With GGA-PBE, we obtain for monoclinic cadmium pyrovanadate (C2/m) a formation energy of -1.97 eV/atom. Calculations on trigonal Al3PAsSb (P3m1) with LDA yield a formation energy of -0.37 eV/atom. Calculations on trigonal tellurium (P3_121) ((0001)-plane biaxial strain: -2%) with PBEsol+D3(BJ) yield a lowest optical phonon at the zone centre (negative if imaginary) of 66.25 cm⁻¹. Calculations on orthorhombic Ba3ZrTi2O9 (Pmm2) (pressure: 3 GPa) with GGA-PBEsol (remark: doubtful) yield a hole mass (harmonic mean over directions) of 1.252 m_e. With GGA-PBEsol, we obtain for trigonal CaAgGaSb2 (P3m1) a density of states within about 0.2 eV of the Fermi level of 0.288 states/eV per atom. With HSE06, we obtain for a two-dimensional structure of molybdenum(IV) telluride (biaxially strained in plane by -2.4%) (remark: doubtful: it includes the strain energy of another functional's geometry) an energy relative to the unstrained cell of 2.681 meV/atom. Calculations on hexagonal B2NP (P-6m2) (pressure: 1.5 GPa) with GFN1-xTB (tight binding) (remark: doubtful: it relaxed to a cell whose proportions differ from the given one's by over 8%) yield a hole mass (harmonic mean over directions) of 0.206 m_e. With PBE+D3(BJ), we obtain for monoclinic ordered SnS0.75Se1.25 (Cm) (Cm ordering, 50% unlike pairs) a density of 5.458 g/cm³, a mean distance to the nearest neighbour of 2.651 Å, a lattice constant a of 24.65 Å, a lattice constant b of 3.779 Å, a lattice constant c of 6.531 Å and a β of the conventional cell of 105.0 °. Calculations on rock-salt lanthanum mononitride ((001)-plane biaxial strain: +3%) with MACE-MPA-0 (machine-learned potential) yield an energy relative to the unstrained cell of 18.32 meV/atom and a mean in-plane stress, positive in tension of 4.913 GPa. Calculations on fcc cobalt metal with GGA-PBE yield a density of states within about 0.2 eV of the Fermi level of 1.188 states/eV per atom, a mean Fermi velocity of 3.697 10⁵ m/s, a spin polarisation near the Fermi level of -74.44 %, a shear modulus (Hill average) of 101.3 GPa, a Young's modulus (Hill average) of 262.1 GPa and an elastic constant C11 of 292.1 GPa. In experiments on it, the Young's modulus is 199.7 GPa (β (fcc), 298 K) and the C11 is 225 GPa (298 K). In experiments on Co (ε, hcp, P63/mmc), the shear modulus is 77.3 GPa. Calculations on WMo2 (P-3m1) (-2.4% uniaxial strain along [0001]) with GGA-PBEsol yield a calculated band gap of 0.00 eV. With GGA-PBE, we obtain for monoclinic B4PAsSb2 (Pm) a formation energy of 0.15 eV/atom. With MACE-MPA-0 (machine-learned potential), we obtain for tetragonal TaNb2W4Al (P4/mmm) a volume of 16.7 Å³/atom. With GGA-PBEsol, we obtain for rhombohedral Rh5PtB6 (R32) ((0001)-plane biaxial strain: +0.5%) a volume of 10.1 Å³/atom. With GGA-PBEsol, we obtain for rhombohedral Al4PAs2Sb (R3m) (+1% uniaxial deformation along [0001]) a volume of 23.9 Å³/atom. With PBE+D3(BJ), we obtain for hexagonal MoVS2Se2 (P-6m2) a lattice constant a of 3.207 Å, a lattice constant c of 12.26 Å, a density of 5.613 g/cm³, a mean distance to the nearest neighbour of 2.436 Å, a shortest distance from V to its first shell of neighbours of 2.461 Å and a longest distance from V to its first shell of neighbours of 2.461 Å. With GGA-PBE, we obtain for monoclinic TiNiSi4 (P2/c) a density of states within about 0.4 eV of the Fermi level of 0.348 states/eV per atom. Calculations on RuCoNi2Si8 (R3m) (at 6 GPa) with GGA-PBE yield a density of states within about 0.4 eV of the Fermi level of 0.274 states/eV per atom. Calculations on cubic Si3C5 (P-43m) with GGA-PBEsol yield a calculated smallest direct gap of 1.272 eV. Calculations on monoclinic cadmium metastannate (Cm) ((100)-plane biaxial strain: +2%) with GGA-PBE yield an energy relative to the unstrained cell of 9.095 meV/atom and a mean in-plane stress, positive in tension of 5.452 GPa. With GGA-PBEsol, we obtain for tetragonal Hg2Ge (I4_1/amd) a formation energy of 0.35 eV/atom. With GGA-PBE, we obtain for rhombohedral KLiTa2O6 (R32) a mean electron effective mass of 0.48 m_e. Calculations on monoclinic HfSSe (P2/m) ((100)-plane biaxial strain: +3%) with MACE-MPA-0+D3(BJ) (machine-learned potential) yield a volume of 23.7 Å³/atom. With GW (G0W0@PBE), we obtain for zinc-blende Si0.5Ge0.5 ((001)-plane biaxial strain: -0.75%) a calculated smallest direct gap of 2.405 eV. With GGA-PBE, we obtain for rhombohedral CaNi3Si7 (R-3c) a volume of 13.9 Å³/atom. Calculations on high quartz (silicon(IV) oxide) (+0.5% uniaxial deformation along [0001]) with vdW-DF2 yield an energy relative to the unstrained cell of 0.095 meV/atom and a uniaxial stress, positive in tension of 0.441 GPa. Calculations on Ti2NbN3 (P-3m1) with GGA-PBEsol yield a volume of 9.7 Å³/atom. Calculations on trigonal Ge2VPS5 (P3m1) with LDA yield a net magnetic moment of 0.20 μB/atom. Calculations on Ta4Ti2C3N3 (P-62m) with WC yield a density of states within about 0.4 eV of the Fermi level of 0.686 states/eV per atom. With vdW-DF2, we obtain for Tl2SbBi (P4mm) (on the lattice of In2SbBi) a density of states within about 0.2 eV of the Fermi level of 0.448 states/eV per atom and a mean Fermi velocity of 6.254 10⁵ m/s. With MACE-MPA-0+D3(BJ) (machine-learned potential), we obtain for MoSSe (P-3m1) a volume of 19.0 Å³/atom. Calculations on rhombohedral YInN2 (R-3m) (constrained to the ScInN2 lattice) with rev-vdW-DF2 yield a hole mass (harmonic mean over directions) of 0.402 m_e.